Calculated properties

crystal & symmetry & case & method & remark & result & observed \\
\hline
NbWS₄ & - & two-dimensional structure & GGA-PBE & doubtful: it includes the strain energy of another functional's geometry & formation energy -0.94 eV per atom & - \\
Sc₂In₃AlN₆ & Pm & neutral scandium vacancy (VSc) (site 1 of 2), 24-atom cell, from the pure elements & WC & doubtful: it includes the strain energy of another functional's geometry & formation energy 8.89 eV & - \\
Ta₂Nb₃WC₆ & C2/m & - & GGA-PBEsol & - & formation energy -0.53 eV per atom & - \\
antifluorite Na₂Te & - & (110) facet, 15.5 Å film & DFT-LDA & - & electron affinity 3.00 eV & - \\
r-BN & - & - & HSE & - & computed smallest direct gap 6.110 eV & BN (hexagonal (h-BN), P63/mmc): smallest direct gap 6.4 eV (film, 300 K, photocurrent spectroscopy) \\
Sb₂SeS₂ & Pnma & - & r²SCAN+D3(BJ) & doubtful: it includes the strain energy of another functional's geometry & formation energy -0.34 eV per atom & - \\
AgReO4 & I41/a & (001) surface, 8.5 Å film & r²SCAN & - & surface energy 0.28 J/m² & - \\
BaSrTi₂O₆ & P4mm & - & HSE & - & computed widest gap near the Fermi level 3.219 eV; computed gap between filled and empty levels 3.219 eV & Ba0.5Sr0.5TiO3 (alloy, Pm-3m): optical gap 3.05 eV (film, spin-coated at 5500 rpm on Si(100), annealed 850 C, reflectance Tauc plot) \\
GaInO₃ & R3c & (112̄0) facet, 10.5 Å film & PET-OMAD-S+D3(BJ) (machine-learned potential) & - & surface energy 1.64 J/m² & - \\
HfSi2C3 & Cmc21 & (110) surface, 5.0 Å film & r²SCAN & - & mean distance to the nearest neighbour 1.875 Å; distance between the film's outermost nuclei 3.764 Å; shortest distance between two atoms 1.825 Å & - \\
Pt₂AuAg & C2/m & (010) facet, 8.4 Å film & GGA-PBEsol & - & computed band gap 0.00 eV & - \\
Ge₂SiN₄ & Cc & neutral native nitrogen interstitial (Nᵢ), 28-atom cell & GGA-PBEsol & - & computed widest gap near the Fermi level 0.892 eV; computed gap between filled and empty levels 0.134 eV & - \\
rhombohedral BiI₃ & - & two-dimensional structure, 4 layers & PET-OMAD-S+D3(BJ) (machine-learned potential) & - & cleavage energy 0.37 J/m² & - \\
Co₂Ni₂SiGe & Pm & substitutional platinum on the nickel site (PtNi) (next to 5 Co, 2 Ge, 3 Ni and 3 Si), 25% Pt & GGA-PBE & - & lattice constant a 5.238 Å; lattice constant b 3.784 Å; lattice constant c 7.182 Å; mean distance from the doped site to its 13 nearest neighbours 2.658 Å; change in volume per atom 4.652 % & - \\
WMoSTe₃ & P3m1 & neutral tungsten antisite on the tellurium site (WTe) (site 2 of 3), 24-atom cell & HSEsol & - & computed widest gap near the Fermi level 0.341 eV; computed gap between filled and empty levels 0.258 eV & - \\
YRe₂GeC & Cmcm & - & GGA-PBE & - & density 11.16 g/cm³; mean distance to the nearest neighbour 2.219 Å; lattice constant a 4.008 Å; lattice constant b 10.90 Å; lattice constant c 7.441 Å; mean distance from Ge to its 6 nearest neighbours 2.536 Å & - \\
AlVC₂ & P3m1 & (112̄0) facet, 5.1 Å film & GGA-PBE & - & surface energy 1.75 J/m² & - \\
beta-Ge₃N₄ & P6₃/m & (0001) facet, 7.7 Å film & GGA-PBEsol & - & computed band gap 0.76 eV & - \\
SnGe₃ & P3m1 & (112̄0) facet, 4.2 Å film, hydrogen-capped & GGA-PBE & - & surface energy relative to the bulk and H2 molecules 0.309 J/m² & - \\
Bi₄SeTe₅ & Pm & two-dimensional structure, 2 layers & PBE0@PBE & doubtful & electron affinity 4.30 eV & - \\
HfTaN2 & P-6m2 & (11-20) surface, 9.1 Å film & PET-OMat-S (machine-learned potential) & - & surface energy 2.06 J/m² & - \\
MgInAl₁₀ & C2/m & - & revTPSS & - & density of states within about 0.4 eV of the Fermi level 0.387 states/eV per atom & - \\
anatase-type ZrO₂ & I4₁/amd & substitutional lanthanum on the zirconium site (LaZr), 1 in 18 & r²SCAN & - & lattice constant a 4.031 Å; lattice constant c 10.84 Å; mean distance from the doped site to its 6 nearest neighbours 2.324 Å; change in volume per atom 2.204 % & - \\
GeSi₅ & Imm2 & (010) facet, 5.8 Å film, hydrogen-capped & GGA-PBEsol & - & ionization energy 4.71 eV & - \\
Sr₂FeO₃Cl & P4/nmm & (100) facet, 5.8 Å film & GGA-PBEsol & not the ground state & mean distance to the nearest neighbour 2.211 Å; distance between the film's outermost nuclei 4.064 Å; shortest distance between two atoms 1.841 Å & - \\
Rb2HfI5Cl & I4mm & - & SevenNet-0 (machine-learned potential) & - & highest zone-centre vibration of the computed cell 290.9 cm⁻¹ & - \\
Tl₃AsSe₂S & Cm & - & PET-OMAD-S (machine-learned potential) & - & bulk modulus 23 GPa & - \\
full-Heusler NbFe₂Al & Fm3̄m & (110) facet, 4.2 Å film & r²SCAN & doubtful & work function 4.48 eV & - \\
α-cristobalite-like CO₂ & - & substitutional boron on the carbon site (BC), 25% B & GGA-PBEsol & - & lattice constant a 4.132 Å; lattice constant c 5.574 Å; mean distance from the doped site to its 4 nearest neighbours 1.462 Å; change in volume per atom 5.018 % & - \\
Al6TeS2Se3 & - & sheet & PBEsol+D3(BJ) & doubtful & ionization energy 5.73 eV & - \\
TiSiO₄ & Cmmm & (100) facet, 15.7 Å film & BLYP & - & electron affinity 6.33 eV & - \\
SiGe & P3m1 & (11-20) surface, 7.8 Å film, hydrogen-capped & GGA-PBE & - & electron affinity 3.36 eV & - \\